DFT results

1. Pb₂HfTiO₆ [R3m]: PBE lowest optical phonon at the zone centre (negative if imaginary) -43.19 cm⁻¹
2. ZrTi₃Se₈ [Cmmm]: PBE lowest optical phonon at the zone centre (negative if imaginary) 28.84 cm⁻¹
3. BaPbZr₂O₆ [Pmm2]: MACE-MPA-0 (machine-learned potential) lowest optical phonon at the zone centre (negative if imaginary) 40.97 cm⁻¹
4. RbYOTe [Pmm2], -1.5% biaxial strain in the (001) plane: PBEsol lowest optical phonon at the zone centre (negative if imaginary) 42.99 cm⁻¹
5. CaAl₂HfO₆ [R32]: MACE-MPA-0 (machine-learned potential) lowest optical phonon at the zone centre (negative if imaginary) -208.5 cm⁻¹
6. InAlN₂ [Cm], +1.6% biaxial strain in the (001) plane, other dimensions held: PBEsol lowest optical phonon at the zone centre (negative if imaginary) 93.54 cm⁻¹
7. ZrTiSe₄ [P2/c]: r²SCAN lowest optical phonon at the zone centre (negative if imaginary) -40.76 cm⁻¹
8. KOs₂S₆ [Fd3̄m]: PET-OMat-S (machine-learned potential) lowest optical phonon at the zone centre (negative if imaginary) -134.9 cm⁻¹
9. ZnGa₂S₂Se₂ [Cmm2]: PBE lowest optical phonon at the zone centre (negative if imaginary) 71.28 cm⁻¹
10. LiGaO2 [P63/mmc]: LDA lowest optical phonon at the zone centre (negative if imaginary) -219.9 cm⁻¹, mean electronic relative permittivity 3.529, long-wavelength refractive index (mean over directions) 1.879, birefringence (extraordinary less ordinary index) -0.209; vs measured: LiGaO2 (Pna21): electronic permittivity = 3.03 (along a, by spectroscopic ellipsometry), refractive index = 1.707 (single crystal, at 1600 nm, least principal value)
11. MgZnAl4O8 [F-43m]: SevenNet-0 (machine-learned potential) lowest optical phonon at the zone centre (negative if imaginary) 189.1 cm⁻¹
12. CdZnSe2 [P3m1], at 6 GPa: r²SCAN lowest optical phonon at the zone centre (negative if imaginary) 29.89 cm⁻¹
13. Mn₁₅Co [Pm3̄m]: PET-OMat-S (machine-learned potential) lowest optical phonon at the zone centre (negative if imaginary) -58.42 cm⁻¹
14. Sb₂STe₂ [R3m], +1% biaxial strain in the (0001) plane, other dimensions held: PET-MAD-S 1.6+D3(BJ) (machine-learned potential) lowest optical phonon at the zone centre (negative if imaginary) 48.64 cm⁻¹
15. CuCd₃Zn₄O₈ [Cm]: MACE-MPA-0 (machine-learned potential) lowest optical phonon at the zone centre (negative if imaginary) 55.05 cm⁻¹
16. NaLiNb₂Se₆ [R32]: SevenNet-0 (machine-learned potential) lowest optical phonon at the zone centre (negative if imaginary) -129.6 cm⁻¹